Simulation summary

r2SCAN+D3(BJ) gives C₁₂F₈N₄S₂ in C2/m, no. 12 (at 3 GPa) a cell length a of 9.832 angstrom, a unit-cell parameter b of 5.769 angstrom, a c of 10.16 angstrom, a mass density of 2.401 g/cc, a mean distance to the closest neighbouring atom of 1.355 angstrom and a shortest F nearest-neighbour distance of 1.298 angstrom.

HSE gives In₃Ga₄P₆As in R3m, no. 160 (+3% biaxial strain in the (0001) plane) a cell length a of 4.136 angstrom, a c of 68.11 angstrom, a mass density of 4.364 g/cc, a mean distance to the closest neighbouring atom of 2.447 angstrom, a shortest Ga nearest-neighbour distance of 2.363 angstrom and a d_max from Ga to its first coordination shell of 2.511 angstrom.

In experiments on Pb4Fe3O8Cl (P4/mmm) at ambient pressure, a = 3.915, c = 15.309 Å (295 K, neutron powder diffraction). In experiments on Pb4Fe3O8Cl (hematophanite, P4/mmm) at ambient pressure, the density is 7.7 g/cm³. r²SCAN predicts that Pb4Fe3O8Cl in P4/mmm (at 12 GPa) has a cell length a of 3.833 angstrom, a c of 14.34 angstrom, a mass density of 9.146 g/cc, a mean distance to the closest neighbouring atom of 2.124 angstrom, a shortest Pb nearest-neighbour distance of 2.358 angstrom and a d_max from Pb to its first coordination shell of 2.714 angstrom.

r²SCAN gives IrCu₁₁ in P6̄2m, no. 189 (-1.5% biaxial strain in the (11-20) plane) a cell length a of 4.393 angstrom, a c of 8.243 angstrom, a mass density of 10.58 g/cc, a mean distance to the closest neighbouring atom of 2.498 angstrom, a shortest Ir nearest-neighbour distance of 2.527 angstrom and a d_max from Ir to its first coordination shell of 2.575 angstrom.

GGA-PBEsol predicts that TaTiMn4B2 in Amm2 (+2.4% uniaxial strain along [100]) has a cell length a of 6.756 angstrom, a unit-cell parameter b of 2.904 angstrom, a c of 8.686 angstrom, a mass density of 9.165 g/cc, a mean distance to the closest neighbouring atom of 2.162 angstrom and a shortest B nearest-neighbour distance of 2.092 angstrom.

GGA-PBEsol predicts that Sc₄RhCo₂Hg in R3̄m, no. 166 (+1.2% biaxial strain in the (0001) plane) has a cell length a of 4.586 angstrom, a c of 22.19 angstrom, a mass density of 7.412 g/cc, a mean distance to the closest neighbouring atom of 2.660 angstrom, a shortest Hg nearest-neighbour distance of 2.852 angstrom and a d_max from Hg to its first coordination shell of 3.252 angstrom.

HSE06+D3 predicts that C12H7NO3 in P-1 (at 3 GPa) has a cell length a of 6.557 angstrom, a unit-cell parameter b of 6.498 angstrom, a c of 10.14 angstrom, a mass density of 1.793 g/cc, a mean distance to the closest neighbouring atom of 1.175 angstrom and a shortest C nearest-neighbour distance of 1.077 angstrom.

Experiment gives RbSmO2 (R-3m) a = 3.595, c = 19.55 Å (diffraction). GGA-PBEsol gives RbSmO₂ in R3̄m, no. 166 a cell length a of 3.557 angstrom, a c of 19.28 angstrom, a mass density of 6.317 g/cc and a mean distance to the closest neighbouring atom of 2.492 angstrom.

When CN6O (Pnma) is measured, a = 5.431, b = 5.797, c = 13.8 Å (150 K, diffraction, on the paper's own axes). r2SCAN+D3(BJ) predicts that CN₆O in Pnma, no. 62 (+1.5% biaxial strain in the (001) plane) (remark: doubtful: the pseudopotential, basis or grid may have caused an error) has a cell length a of 5.452 angstrom, a unit-cell parameter b of 5.590 angstrom, a c of 13.74 angstrom and a mass density of 1.778 g/cc.

r²SCAN predicts that MoWO₆ in P4mm, no. 99 has a cell length a of 5.296 angstrom, a c of 4.013 angstrom, a mass density of 5.545 g/cc, a mean distance to the closest neighbouring atom of 1.811 angstrom, a shortest Mo nearest-neighbour distance of 1.707 angstrom and a d_max from Mo to its first coordination shell of 1.893 angstrom.

In the lab, unstrained ZrSe2O6 (phase not stated) shows a density of 4.3 g/cm³. r2SCAN+D3(BJ) gives ZrSe2O6 in P-3m1 (-1.5% biaxial strain in the (0001) plane) a cell length a of 5.477 angstrom, a c of 5.410 angstrom, a mass density of 4.078 g/cc, a mean distance to the closest neighbouring atom of 1.726 angstrom, a shortest O nearest-neighbour distance of 1.685 angstrom and a d_max from O to its first coordination shell of 1.685 angstrom.

HSE predicts that In₄GaP₃As₂ in Imm2, no. 44 (+2% biaxial strain in the (001) plane) has a cell length a of 4.247 angstrom, a unit-cell parameter b of 21.33 angstrom, a c of 5.751 angstrom, a mass density of 4.921 g/cc, a mean distance to the closest neighbouring atom of 2.520 angstrom and a shortest Ga nearest-neighbour distance of 2.396 angstrom.

GGA-PBEsol predicts that Ta₅VCo₁₀ in Immm, no. 71 (-1.5% biaxial strain in the (001) plane) has a cell length a of 6.626 angstrom, a unit-cell parameter b of 7.571 angstrom, a c of 7.823 angstrom, a mass density of 13.07 g/cc, a mean distance to the closest neighbouring atom of 2.438 angstrom and a shortest V nearest-neighbour distance of 2.323 angstrom.

Experimentally, SrMoO4 (I41/a) has a = 5.38, c = 11.97 Å (scheelite type) and a density of 4.662 g/cm³ (scheelite). HSE predicts that tetragonal SrMoO₄ has a cell length a of 5.427 angstrom, a c of 12.06 angstrom, a mass density of 4.629 g/cc, a mean distance to the closest neighbouring atom of 1.903 angstrom, a shortest O nearest-neighbour distance of 1.763 angstrom and a d_max from O to its first coordination shell of 1.763 angstrom.

r²SCAN predicts that Ga₃AlN₂As₂ in Pm, no. 6 (+1% biaxial strain in the (001) plane) has a cell length a of 4.995 angstrom, a unit-cell parameter b of 3.629 angstrom, a c of 7.272 angstrom, a mass density of 5.216 g/cc, a mean distance to the closest neighbouring atom of 2.055 angstrom and a shortest As nearest-neighbour distance of 2.377 angstrom.

r²SCAN predicts that CaYSe2 in R-3m (+1.5% biaxial strain in the (0001) plane) has a cell length a of 4.163 angstrom, a c of 20.16 angstrom, a mass density of 4.726 g/cc, a mean distance to the closest neighbouring atom of 2.923 angstrom, a shortest Se nearest-neighbour distance of 2.914 angstrom and a d_max from Se to its first coordination shell of 2.950 angstrom.